Formula, Space group, Case, experiment, Functional, Remark, Result
orthorhombic TiWCoPt, "Pmmm, orthorhombic", "substitutional Pb impurity at the Pt site (Pb_{Pt}), 1 of 8 replaced", -, DFT-r2SCAN, -, substitution energy E_sub 2.79 eV
orthorhombic Cu₂AlTeSe₂ (100) surface, "Cmc2₁, orthorhombic", 17.7 Å thick, -, DFT-r2SCAN, -, WF 5.58 eV
Be2ZnTe3, Cc, "Al substituting for Zn, 1 in 6", -, DFT-r2SCAN, -, unit cell dimension a 7.124 angstrom; b lattice parameter 12.41 angstrom; length of lattice vector c 7.058 angstrom; avg. dopant–NN distance (4 neighbors) 2.667 angstrom; lattice volume change on a per-atom basis 0.210 %
In3Ga5P7As, Cm, -, -, HISS, -, calculated widest gap in the density of states around EF 2.186 eV; calculated occupied-unoccupied gap 2.186 eV
cubic LiScPdGe (110) surface, "F4̄3m, cubic", 6.6 Å thick, -, r²SCAN-L, doubtful: it includes the strain energy of another functional's geometry, E_surf 1.09 J m⁻²
ZrCd3, Pm-3m, "(111) surface, 12.5 Å film", -, DFT-HSE06, -, calculated E_gap 0.00 eV
tetragonal Y₂BiO₂, "I4/mmm, tetragonal", "substitutional W impurity at the Bi site (W_{Bi}), 1 of 5 replaced", -, DFT-PBEsol, -, density of states N(E) averaged over approximately EF ± 0.4 eV 0.389 states/eV per atom
orthorhombic SnS, "Cmc2₁, orthorhombic", "sheet, 2L", "SnS (Pnma): ionisation energy = 4.71 eV (single crystal, 300 K, XPS)", DFT (LDA), -, VBM depth below vacuum 4.90 eV
tetragonal In₂Au₂Sn₃, "I4mm, tetragonal", "substitutional Hg impurity at the In site (Hg_{In}) (12-fold site), 1 of 10 replaced", -, optB88-vdW, doubtful: it includes the strain energy of another functional's geometry, substitution energy E_sub 0.13 eV
monoclinic Cd₂Zn₈Se₇STe₂, "C2, monoclinic", -, -, DFT-r2SCAN, -, electron effective mass 0.12 m₀
ZrNbCGe, P-3m1, -, -, PET-OMat-S (machine-learned potential), -, B0 168 GPa
SrPd4In6, I-42m, -, -, PET-OMat-S (machine-learned potential), -, elastic constant C44 25.32 GPa; ν_VRH 0.324; vL (polycrystal) 3.745 km/s; polycrystalline transverse sound velocity 1.910 km/s; Debye temperature from elastic constants 223.3 K
monoclinic SrIn₂I₄ (110) surface, "C2/m, monoclinic", 13.3 Å thick, -, DFT-PBEsol, -, calculated E_gap 2.48 eV
tetragonal ordered MgIn₄.₅Ga₀.₅, "P4/mmm, tetragonal", "neutral In vacancy (V_{In}) (site 3 of 4), 24-atom host supercell", -, mBEEF, -, density of states N(E) averaged over approximately EF ± 0.4 eV 0.414 states/eV per atom
NbPt, -, "(100) film, ~9 Å thick, outermost Nb replaced by Ta", -, DFT-PBEsol, -, WF 4.98 eV
cubic La₂NiGa₆ (311) surface, "Fm3̄m, cubic", 10.6 Å thick, -, DFT-HSE06, doubtful: it includes the strain energy of another functional's geometry, E_surf 1.01 J m⁻²
monoclinic Pt₃TeSe₂S₃, "Cm, monoclinic", -, -, PET-OMat-S (machine-learned potential), doubtful: it includes the strain energy of another functional's geometry, formation energy referenced to the Cm phases of Pt₃TeS₅ and Pt₃TeSe₅ 4.919 meV atom⁻¹
trigonal InGaSeTe, "P3m1, trigonal", -, -, DFT (LDA), doubtful: the gap is so narrow that the bands may be inverted, orientationally averaged effective hole mass (harmonic average) 0.271 m₀
trigonal Nb₂TiSiC₄, "P3m1, trigonal", "neutral Nb vacancy (V_{Nb}) (site 1 of 2), 32-atom cell, μi = μi(pure element)", -, DFT-PBEsol, -, E_f 4.16 eV
V4C3, R-3m, "(10-11) surface, 5.0 Å film", -, DFT-HSE06, doubtful: it includes the strain energy of another functional's geometry, E_surf 3.61 J m⁻²
orthorhombic In₄GaP₄Sb, "Imm2, orthorhombic", -, -, DFT-HSE06, doubtful: it includes the strain energy of another functional's geometry, ΔEf -0.29 eV atom⁻¹
rhombohedral Y₈As₃Te₄Se, "R3̄m, rhombohedral", "neutral native Se interstitial (Seᵢ), 32-atom host supercell", -, DFT-r2SCAN, -, density of states N(E) averaged over approximately EF ± 0.4 eV 0.348 states/eV per atom
hexagonal Ta₄C₂SbAs, "P6̄m2, hexagonal", -, -, DFT-PBEsol, -, density of states N(E) averaged over approximately EF ± 0.2 eV 0.398 states/eV per atom; VRH shear modulus G 110.9 GPa; Hill Young's modulus EH 284.1 GPa; elastic constant C11 338.3 GPa; elastic constant C12 113.6 GPa; elastic constant C13 174.4 GPa
monoclinic HfTa₅W₆, "C2/m, monoclinic", "neutral Ta vacancy (V_{Ta}) (site 2 of 3), 24-atom cell, μi = μi(pure element)", -, MS-PBEl, doubtful: it includes the strain energy of another functional's geometry, E_f 5.07 eV
triclinic CuAgBrCl₃, "P1, triclinic", -, -, SevenNet-0 (machine-learned potential), doubtful: it includes the strain energy of another functional's geometry, formation energy referenced to the Pm phases of Ag₂BrCl₃ and Cu₂BrCl₃ -6.525 meV atom⁻¹
tetragonal V₃Mo₂Pd, "P4/mmm, tetragonal", "substitutional Ti impurity at the vanadium site (Ti_{V}) (next to 4 Mo, 4 Pd and 6 V), 1 of 12 replaced", -, DFT-HSE06, -, density of states N(E) averaged over approximately EF ± 0.4 eV 0.646 states/eV per atom
tetragonal VCo₄Al₅, "P4/mmm, tetragonal", -, -, DFT-PBEsol, -, unit cell dimension a 2.800 angstrom; length of lattice vector c 15.03 angstrom; density ρ 5.939 g/cm3; mean distance to the closest neighbouring atom 2.463 angstrom; minimum nearest-neighbour distance 2.437 angstrom
monoclinic AuAgSn₂ (010) surface, "P2₁/m, monoclinic", 6.5 Å thick, -, DFT-HSE06, doubtful, density of states N(E) averaged over approximately EF ± 0.2 eV 0.325 states/eV per atom
monoclinic Mg₂V₂O₇, "C2/m, monoclinic", -, Mg2V2O7 (P-1): volume = 12.13 Å³/atom (diffraction), DFT-HSE06, -, V/N 12.1 Å³ per atom
monoclinic Ba₈GaFe₃Se₄, "Cm, monoclinic", -, -, DFT-HSE06, -, magnetic moment 0.42 μB/atom
monoclinic Pd₂Au₂Cu (110) surface, "C2/m, monoclinic", 7.1 Å thick, -, DFT-HSE06, -, density of states N(E) averaged over approximately EF ± 0.2 eV 0.293 states/eV per atom
monoclinic Mg₄ZnCdO₆, "C2, monoclinic", -, -, vdW-DF-cx, -, electron effective mass 0.28 m₀